anti-CdCl2-type cesium monoxide [No. 166] (+1.5% biaxial strain in the (0001) plane) was studied in PBE0@PBE, where its calculated band gap equals 2.93 eV. When unstrained Cs2O (R-3m) is measured, the band gap is 2.0 eV (approximate). krypton [No. 225] was studied in DD-r2SCANH, where its calculated band gap equals 12.14 eV. Experimentally, Kr (solid, Fm-3m) has a band gap of 11.6 eV (single crystal). Within HSE06+D3, CHN [No. 107] (at 2 GPa) is found to have a calculated band gap of 8.02 eV. In5GaP4Sb2 [Cm] (+1.6% biaxial strain in the (001) plane, other dimensions held) was studied in GGA-PBEsol, where its calculated band gap equals 0.00 eV. CsCdIrCl6 [P312] (on the lattice of CsMgIrCl6) was studied in HLE17, where its calculated band gap equals 2.68 eV. Within rev-vdW-DF2, PtTe [R-3m] (+1.5% shear strain between [11-20] and [1-100]) is found to have a calculated band gap of 0.00 eV. When unstrained PtTe (R-3m) is measured, the band gap is 0 eV (a metal, no gap). Mn₄GaTl [No. 65] was studied in MGGAC, where its calculated band gap equals 0.00 eV. Within MS0, CsAgAu₂Se₂ [No. 12] (C2/m order with 67% unlike pairs) is found to have a calculated band gap of 1.76 eV. C₆H₈N₃O₅Re [No. 2] (at 2 GPa) was studied in HSE06+D3(BJ), where its calculated band gap equals 4.30 eV. rutile SnO2 [P42/mnm] (-1.5% biaxial strain in the (100) plane) was studied in B3LYP, where its calculated band gap equals 3.38 eV. As measured, unstrained SnO2 (rutile, P42/mnm) has a band gap of 3.8 eV (powder, UV-vis-NIR diffuse reflectance). silver tetrachloroaurate [No. 12] (on the lattice of AgAuBr4) was studied in HSE06+D3(BJ), where its calculated band gap equals 1.98 eV. NiPt₂Al₄ [No. 12] was studied in r2SCAN meta-GGA, where its calculated band gap equals 0.00 eV.